Crystal & Symmetry & Method & Average volume per atom [Å³ per atom] & experimental value \\
\hline
monoclinic V$_{47}$PdN$_{24}$ & Cm & r2SCAN meta-GGA & 10 & - \\
Cs2HgGeTe4 & I-42m & HSEsol & 37 & - \\
L21 InZrNi$_2$ & - & r2SCAN meta-GGA & 15 & - \\
Zn3Al2Se6 & R3 & r2SCAN+rVV10 & 24 & - \\
CuAu-type InAgS$_2$ & - & r2SCAN+rVV10 & 24 & InAgS2 (R-3m): volume = 19.76 Å³/atom (diffraction) \\
Ag7CoSb8S8 & P1 & r2SCAN+rVV10 & 26 & - \\
K2U2O7 & P21/c & r2SCAN meta-GGA & 17 & K2U2O7 (P21): volume = 15.93 Å³/atom (diffraction) \\
cubic ZnAuTi$_6$ & Pm$\bar{3}$ & r2SCAN+rVV10 & 16 & - \\
hexagonal Zr$_3$GaN$_2$ & P6$_3$/mmc & r2SCANh & 15 & - \\
Fe64PtSi63 & Pm-3m & r2SCAN meta-GGA & 10 & - \\
alpha-YC$_2$ & - & r2SCAN+rVV10 & 14 & volume = 13.95 Å³/atom (diffraction) \\
DyScPtCu & Pmc21 & r2SCAN meta-GGA & 20 & - \\